ZrSc2As2Se2 in P63/mmc was studied in r2SCAN+rVV10, where its atomic volume equals 24.1 Å³/atom. Within r2SCAN+rVV10, LuF3 in R-3c is found to have an atomic volume of 16.2 Å³/atom. Within r2SCAN+D4, nitrogen oxychloride in Pnma is found to have an atomic volume of 19.2 Å³/atom. Within r2SCAN+U, iron(III) titanate in C2/c is found to have an atomic volume of 10.5 Å³/atom. Experiment gives it a volume of 10.43 Å³/atom (diffraction). Pb5S2I6 in C2/m was studied in PBE, where its atomic volume equals 39.0 Å³/atom. In experiments on Pb5S2I6 (C2/m), the volume is 35.26 Å³/atom (diffraction). cerium mononitride in Fm-3m was studied in PBEsol, where its atomic volume equals 15.5 Å³/atom. When CeN (Fm-3m) is measured, the volume is 15.73 Å³/atom (diffraction). Ru4Ti2SiB in P4/mmm was studied in r2SCAN, where its atomic volume equals 12.7 Å³/atom. Within r2SCAN, the calcium iron vanadium oxide CaFeVO5 in Pbam is found to have an atomic volume of 11.5 Å³/atom. Within r2SCAN+rVV10, BeHPO4·5H2O in P1 is found to have an atomic volume of 7.7 Å³/atom. intermetallic GdNiIr4 in Pmmm was studied in r2SCAN, where its atomic volume equals 16.6 Å³/atom. Fe2OCl4 in Cmc21 was studied in r2SCAN+U+rVV10, where its atomic volume equals 21.0 Å³/atom. Within r2SCAN+rVV10, the silver manganese fluoride AgMnF3 in Pnma is found to have an atomic volume of 13.2 Å³/atom. Lu2Ca3Ge3O12 in Ia-3d was studied in r2SCANh, where its atomic volume equals 12.8 Å³/atom. Within r2SCAN, the actinium palladium germanide AcPdGe3 in I4mm is found to have an atomic volume of 21.2 Å³/atom. Within r2SCAN+U+rVV10, the sodium manganese iron oxide Na3Mn2FeO6 in C2/m is found to have an atomic volume of 10.6 Å³/atom. Within r2SCAN, CsBePO4 in F-43m is found to have an atomic volume of 14.2 Å³/atom. Experiment gives CsBePO4 (Pnma) a volume of 14.15 Å³/atom (diffraction). Within r2SCAN+U, V4O10H in Aem2 is found to have an atomic volume of 12.3 Å³/atom. Sr2NiTeO6 in I4/m was studied in r2SCAN+U, where its atomic volume equals 12.4 Å³/atom. As measured, Sr2NiTeO6 (C2/m) has a volume of 12.33 Å³/atom (diffraction). molybdenum(III) fluoride in R-3c was studied in r2SCAN+U, where its atomic volume equals 14.2 Å³/atom. In experiments on it, the volume is 14.10 Å³/atom (diffraction). Within r2SCAN, silver tetracyanoborate in P-43m is found to have an atomic volume of 18.9 Å³/atom. the potassium sodium vanadium oxide KNaV2O6 in C2 was studied in r2SCAN, where its atomic volume equals 15.5 Å³/atom. Experimentally, KNaV2O6 (C2/c) has a volume of 15.07 Å³/atom (296 K, diffraction). MnFeRhSi in F-43m was studied in r2SCAN, where its atomic volume equals 12.2 Å³/atom. Within r2SCAN+rVV10, orthorhombic LaYO3 in Pnma is found to have an atomic volume of 15.1 Å³/atom. Within PBE, copper(II) telluride in Pmmn (ISPIN = 1) is found to have an atomic volume of 25.5 Å³/atom. As measured, CuTe (Pmmn) has a volume of 21.37 Å³/atom (diffraction). Mo2CrB2 in P4/mbm was studied in PBEsol, where its atomic volume equals 10.3 Å³/atom. Zn3In2S6 in P3m1 (no spin) was studied in r2SCAN+rVV10, where its atomic volume equals 21.1 Å³/atom. Experimentally, Zn3In2S6 (P3m1) has a volume of 22.29 Å³/atom (diffraction). intermetallic TmPt2Sn in P63/mmc was studied in PBE, where its atomic volume equals 20.1 Å³/atom. Within r2SCAN+rVV10, the francium lanthanum sulfide FrLaS2 in P63/mmc is found to have an atomic volume of 33.2 Å³/atom. the radium barium cobalt oxide RaBaCo2O6 in Pmc21 was studied in r2SCAN, where its atomic volume equals 15.7 Å³/atom. BiRa2O3I in R-3 was studied in r2SCAN+rVV10, where its atomic volume equals 28.9 Å³/atom. Within r2SCAN, intermetallic Zr3Ni2CuAl3 in P-62m is found to have an atomic volume of 16.1 Å³/atom. the manganese rhodium silicide MnRhSi in Ima2 was studied in r2SCAN, where its atomic volume equals 13.7 Å³/atom.